Formula & Symmetry & Case & Theory & Cell volume per atom [Å³ per atom] & experiment \\
\hline
ε-SnAg3 & Pmmn & - & PET-MAD-S 1.6 (machine-learned potential) & 18.9 & volume 18.49 Å³/atom (diffraction) \\
LiBO2 & P21/c & -1.5% uniaxial strain along [001] & revTPSS & 9.1 & unstrained LiBO2 (P21/c): volume 9.26 Å³/atom (diffraction) \\
Zr3HfC4 & P4/mmm & +1% biaxial strain in the (001) plane & PET-MAD-S 1.6 (machine-learned potential) & 13.2 & - \\
Pb3Si3CGe5 & P3m1 & - & DFT-PBEsol & 23.9 & - \\